Simulation summary

formula & symmetry & system & theory & remark & result & measured \\
\hline
YCu$_{2}$Zn$_{3}$ & P6/mmm, hexagonal & - & r2SCAN & - & E$_{f}$ -0.34 eV per atom & - \\
NbTaRuC & P$\bar{6}$m2, hexagonal & - & r2SCAN & doubtful & ρ(300 K) 58.5 μΩ-cm & - \\
In$_{2}$Ga$_{4}$AlP$_{7}$ & Imm2, orthorhombic & -2% uniaxial strain along [100] & HSE06 & - & calculated band gap E$_{g}$ 2.05 eV & - \\
magnesium cyanamide (MgCN$_{2}$) & R$\bar{3}$m, rhombohedral & -2% uniaxial strain along [11-20] & MS1 & - & strain energy 2.180 meV/atom; uniaxial stress (tension positive) -2.790 GPa & - \\
Ba$_{6}$MgZnS$_{8}$ & R32, rhombohedral & - & PBEsol & - & ε$_{s}$ 13.1 & - \\
Ta$_{6}$O & C2/m, monoclinic & at 20 GPa & r2SCAN & - & calculated band gap E$_{g}$ 0.00 eV & - \\
rock salt titanium carbide & - & +1.5% uniaxial strain along [001] & r2SCAN & - & volume 10.2 A^3/atom & unstrained TiC (Fm-3m): volume 10.13 Å³/atom (diffraction) \\
HfTi$_{3}$Ge$_{2}$C$_{6}$ & P3m1, trigonal & - & PET-MAD-S 1.6+D3(BJ) (machine-learned potential) & - & bulk modulus K 156 GPa & - \\
TiZrVSe$_{6}$ & R3, rhombohedral & - & r2SCAN & - & calculated band gap E$_{g}$ 0.00 eV & - \\
Y2AuO2 & I4/mmm & - & r2SCAN & - & ρλ product along [001] 1917 10⁻¹⁶ Ω m² & - \\
AgIn$_{3}$As$_{2}$S$_{2}$ & P$\bar{4}$m2, tetragonal & - & optPBE-vdW & - & calculated band gap E$_{g}$ 0.00 eV & - \\
MgPd$_{2}$Al & Fm$\bar{3}$m, cubic & - & HSE06 & - & density of states N(E) averaged over approximately E$_{F}$ ± 0.2 eV 0.307 states/eV per atom; average electron speed at the Fermi level 11.21 10⁵ m/s & - \\
GaAl$_{4}$N$_{2}$P$_{3}$ & I$\bar{4}$m2, tetragonal & - & HSE06 & - & effective mass of electrons 0.18 m_0 & - \\
Cd$_{5}$PbSe$_{4}$Te$_{2}$ & P3m1, trigonal & - & r2SCAN-L & - & E$_{f}$ -0.59 eV per atom & - \\
CdNi & R-3m & - & r2SCAN & - & ρλ product along [001] 9.090 10⁻¹⁶ Ω m² & - \\
sodium tetraiodoindate (NaInI$_{4}$) & I$\bar{4}$, tetragonal & - & MACE-MPA-0 (machine-learned potential) & - & C$_{44}$ 3.11 GPa; Poisson's ratio (Voigt–Reuss–Hill average) 0.295; polycrystalline longitudinal elastic wave velocity v$_{l}$ 1.512 km s⁻¹; v$_{t}$ (polycrystal) 0.816 km s⁻¹; Debye temperature from elastic constants 72.26 K & - \\
monoclinic Cu2SiS3 & Cc & - & PBE0 & - & calculated band gap E$_{g}$ 3.23 eV & band gap 2.56 eV (powder) \\
CdZn$_{3}$Se$_{2}$Te$_{2}$ & Cm, monoclinic & +2.4% biaxial strain in the (001) plane & Stillinger-Weber (force field) & - & softest optical mode frequency at q = 0 (negative if unstable) 70.33 cm^-1 & - \\
CsNaZnS2 & C2/c & - & optPBE-vdW & - & E$_{f}$ -1.19 eV per atom & - \\
AuAl3P4 & P3m1 & - & GFN1-xTB (tight binding) & - & bulk modulus K 74 GPa & - \\
Ga$_{7}$As$_{3}$Sb$_{4}$ & R3m, rhombohedral & - & r2SCAN0+SOC & - & calculated band gap E$_{g}$ 0.57 eV & - \\
TiMnRu$_{2}$ & P4/mmm, tetragonal & - & HSE06 & - & density of states N(E) averaged over approximately E$_{F}$ ± 0.2 eV 0.366 states/eV per atom; DOS spin polarization near E$_{F}$ 47.40 %; largest local spin magnetic moment μ$_{spin}$ 3.986 μB & - \\
Sc$_{3}$YO$_{6}$ & P3m1, trigonal & - & PBEsol & - & volume 11.4 A^3/atom & - \\
Ga$_{5}$AlP$_{6}$ & Pmm2, orthorhombic & - & r2SCAN & - & mass density 3.826 g/cm^3; average nearest-neighbor distance ⟨d$_{NN}$⟩ 2.361 angstrom; cell parameter a 3.859 angstrom; b-axis lattice constant 11.58 angstrom; lattice parameter c 5.455 angstrom; average distance from the P site to its 4 nearest neighbors 2.363 angstrom & - \\